Computed values

G0W0 from r²SCAN run on K2P2S6 (space group Immm) finished: computed smallest direct gap from G0W0 with spin-orbit coupling = 3.58 eV, computed energy difference between the lowest direct and fundamental quasiparticle gaps (G₀W₀ including spin–orbit coupling) = 0.02 eV
r²SCAN+rVV10 run on WSeCl3 (space group C2/m) finished: formation energy = -0.98 eV/atom
r²SCAN+U run on layered LiCrO2 (space group R-3m) finished: shear modulus μ = 87.1 GPa, Young's modulus E = 216 GPa
r²SCANh run on KZn4AsP2 (space group P4/mmm) finished: formation energy = -0.41 eV/atom
HSE06 hybrid DFT run on corundum-type Mg4Nb2O9 finished: formation energy = -2.84 eV/atom [measured: formation enthalpy = -4424 kJ/mol (powder, DSC heat of reaction of MgO with Nb2O5)]
DFT (PBE) run on Ti2Nb3 (space group C2/m) finished: total magnetic moment per atom = 0.00 μB/atom
DFT (PBE) run on IrPtCu2 (space group P4/mmm) finished: density = 15.68 g/cc, formation energy ΔEcp relative to the most competing phases = 226 meV per atom, cohesive energy of the solid = 4.86 eV/atom, total density of states (TDOS) at EF = 1.53 per eV per atom
vdW-DF-cx run on Cs3LiPt2Se4 (space group Immm) finished: total magnetic moment per atom = 0.00 μB/atom
r²SCAN+U run on Mn2TeO6 (space group R3) finished: density = 5.10 g/cc, formation energy ΔEcp relative to the most competing phases = 44 meV per atom [measured: Mn2TeO6 (trirutile, P42/mnm): density = 5.69 g/cm³ (powder, 293 K, pycnometry)]
r2SCAN meta-GGA run on Mg3ZnO4 (space group P2/c) finished: average volume per atom = 9.4 Å³ per atom
DFT (PBE) run on Ti3Co5Al3 (space group P3m1) finished: formation energy = -0.58 eV/atom
r2SCAN meta-GGA run on ScAlB2O6 (space group C2/c) finished: density = 3.90 g/cc, formation energy ΔEcp relative to the most competing phases = 4 meV per atom, cohesive energy of the solid = 6.82 eV/atom
HSE06 hybrid DFT run on Pb2HfF8 (space group Pnma) finished: computed minimum direct band gap = 7.03 eV, density = 7.64 g/cc, formation energy ΔEcp relative to the most competing phases = 11 meV per atom
r2SCAN meta-GGA run on Cr2TeSeBr (space group Pnma) finished: average volume per atom = 24.5 Å³ per atom
DFT (PBE) run on RbAuTe (space group Pmma) finished: total magnetic moment per atom = 0.00 μB/atom
r²SCAN+U run on LiMnGa2O5 (space group C2/m) finished: total magnetic moment per atom = 0.00 μB/atom